Simulation summary

BaFe2S3 [#63], (110) surface plane, 20.3 Å film by DFT-PBE (remark: doubtful) -> E_vac − E_F 3.38 eV
Li4RhH4 [#87] by DFT-PBEsol -> DOS within ~0.4 eV of E_F 0.142 states/eV per atom
HfSn2GeO8 [#35], Sb incorporated on the Sn sublattice (site 1 of 2), 1 in 4 by DFT-PBE -> a-axis lattice constant 6.738 Å, lattice constant b 6.764 Å, cell parameter along the c axis 6.360 Å, ⟨d_NN⟩ (dopant site, 6-fold coordination) 2.114 Å, relative change in mean atomic volume 1.386 %
WO3 (tungstia) [#167] by PBE0@PBE -> calculated energy gap 2.71 eV; vs experimental value: WO3 (phase not stated): band gap = 2.7 eV (indirect, approximate)
Ga2SeS [#160], sheet, 2 layers by PET-OMAD-S+D3(BJ) (machine-learned potential) -> cleavage energy E_cl 0.47 J/m²
bcc indium metal, (111) surface plane, 6.4 Å film by DFT-PBEsol -> γ_surf 0.46 J/m²; vs experimental value: In (I4/mmm): mean surface energy = 0.63 J/m² (generally measured just below melting point)
CaB6 (calcium boride) [#221] by DFT-r2SCAN -> volume per atom 10.1 Å³/atom; vs experimental value: volume = 10.21 Å³/atom (diffraction)
CoSO [#156], sheet, 3 layers by PBE+D3(BJ) -> DOS within ~0.2 eV of E_F 0.893 states/eV per atom, spin polarization P close to the Fermi level -15.86 %, maximum local spin moment 0.682 Bohr magnetons
PbSn4Se5 [#139], (100) surface plane, 8.5 Å film by DFT (LDA) -> calculated minimum direct band gap 0.758 eV
CoNiGeSi [#26], (010) surface plane, 11.6 Å film by DFT-PBEsol -> DOS within ~0.2 eV of E_F 0.367 states/eV per atom
rhombohedral diindium trioxide, (0001) surface plane, 7.3 Å film by HSE06@PBE -> ionization potential (IP) 7.88 eV; vs experimental value: In2O3 (Ia-3): ionisation energy = 8.15 eV
Na6AsPS4Se4 [#1] by DFT-PBEsol -> mass density 3.160 g cm⁻³, avg. NN distance r_NN 2.449 Å, a-axis lattice constant 7.093 Å, lattice constant b 7.124 Å, cell parameter along the c axis 7.157 Å, avg. distance from P to its 4 NNs 2.149 Å